Computed values

ordered GaTe$_{0.5}$Se$_{0.5}$, two-dimensional crystal | GGA-PBE (remark: without LO-TO splitting) | highest-frequency Γ mode without LO–TO splitting 290 1/cm
Zr2TiPdSi4 (space group Pm), -1.2% biaxial strain in the (001) plane | GGA-PBE | DOS within ~0.2 eV of E$_F$ 0.565 states/eV per atom | strain energy E$_s$ 2.624 meV atom⁻¹ | average in-plane normal stress (+ tensile, − compressive) -2.214 GPa
Hf4C3Si (space group P63/mmc) | r²SCAN | E$_{form}$ -1.03 eV per atom
IrNb (space group P4/mmm, tetragonal) | r²SCAN | E$_{form}$ -0.59 eV per atom
Zn3PAs (space group Cmme) | PET-MAD-S 1.6 (machine-learned potential) | shear modulus (VRH average) 34.57 GPa | VRH-averaged elastic modulus E 89.58 GPa
VHf$_2$CN$_2$ (space group P3m1, trigonal), constrained to the Ti$_2$VCN$_2$ lattice | r²SCAN+rVV10 | calculated band-gap energy 0.00 eV
CuAu-ordered Ga2AsP (space group P-4m2) | GFN1-xTB (tight binding) | volume per atom 23.2 Å^3/atom
RbB2C6 (space group Amm2) | PET-OMat-S (machine-learned potential) | volume per atom 15.0 Å^3/atom
ZnCdMgO$_3$ (space group P3m1, trigonal), +1.5% strain along [1-100], no Poisson relaxation | PBE0 | calculated direct band gap 3.150 eV
Mg4GeSiO8 (space group P3m1) | SevenNet-0 (machine-learned potential) | elastic tensor component C$_{44}$ 61.98 GPa | ν$_{VRH}$ 0.278 | isotropic aggregate V$_P$ 7.192 km s⁻¹ | transverse sound velocity v$_t$ of the polycrystalline aggregate 3.989 km s⁻¹ | θ$_D$ from elastic constants 593.2 K
Fe (iron) (space group I4/mmm, tetragonal), shear strain of +3.38% between the [110] and [001] directions | GGA-PBE | mean nearest-neighbor separation 2.430 Å | minimum distance from Fe to its nearest neighbors 2.430 Å | longest Fe–neighbour distance in the first coordination sphere 2.567 Å
ScGe2SbTe5 (space group P3m1), +3% biaxial strain in the (0001) plane | rev-vdW-DF2 | volume per atom 30.2 Å^3/atom
Mn6PtAl2 (space group P-62m) | GGA-PBEsol (remark: doubtful) | DOS within ~0.2 eV of E$_F$ 1.178 states/eV per atom
SnZrBa$_2$O$_6$ (space group Fm-3m, cubic) | GGA-PBEsol | volume per atom 14.3 Å^3/atom
Sc$_2$CdTe$_4$ (space group I-4, tetragonal), uniaxial strain ∥ [001]: -4.5% | r²SCAN | hole eff. mass (directional harmonic avg.) 1.784 m_0 | strain energy E$_s$ 2.867 meV atom⁻¹ | uniaxial tensile stress (negative in compression) -0.478 GPa
Mo$_2$CsO$_6$ (space group Fd-3m, cubic) | GGA-PBE | DOS within ~0.4 eV of E$_F$ 0.453 states/eV per atom | spin polarization P close to the Fermi level 45.76 % | maximum spin magnetic moment on a single atom 0.390 μ_B
MnB4 (space group Immm), no spin | LDA | DOS within ~0.4 eV of E$_F$ 0.308 states/eV per atom
CuPt-ordered In$_{0.5}$Ga$_{0.5}$P (space group R3m, rhombohedral), -0.75% equibiaxial strain in (0001) | mBJ | m$_e$* 0.15 m_0 [observed: In0.5Ga0.5P (partially ordered, R3m): electron mass 0.08 m_e (film, from linear shift of interface free-electron to acceptor line in GaAs/In0.5Ga0.5P heterostructure, magneto-photoluminescence)]
Al$_5$Cu$_2$Ni$_2$Ir (space group Cm, monoclinic) | GGA-PBE | calculated band-gap energy 0.00 eV
ordered PbHf$_{0.5}$Ti$_{0.5}$O$_3$ (space group Pmm2, orthorhombic), biaxially strained by +2.4% in the (100) plane, cell otherwise fixed | GGA-PBE (remark: doubtful) | hole eff. mass (directional harmonic avg.) 0.638 m_0
Ti$_2$SiV (space group P4/mmm, tetragonal) | LDA (remark: doubtful) | average electron speed at the Fermi level 2.202 10⁵ m/s
GaCa$_3$ (space group Fm-3m, cubic), at a pressure of 6 GPa | LDA | DOS within ~0.2 eV of E$_F$ 0.740 states/eV per atom | average electron speed at the Fermi level 3.406 10⁵ m/s
ZrGa2-type Al$_2$Ti, uniaxial strain ∥ [100]: -1.2% | PET-OMat-S (machine-learned potential) (remark: without LO-TO splitting) | highest-frequency Γ mode without LO–TO splitting 350 1/cm
orthorhombic platinum silicide | GGA-PBEsol | volume per atom 14.9 Å^3/atom [observed: volume 14.95 Å³/atom (diffraction)]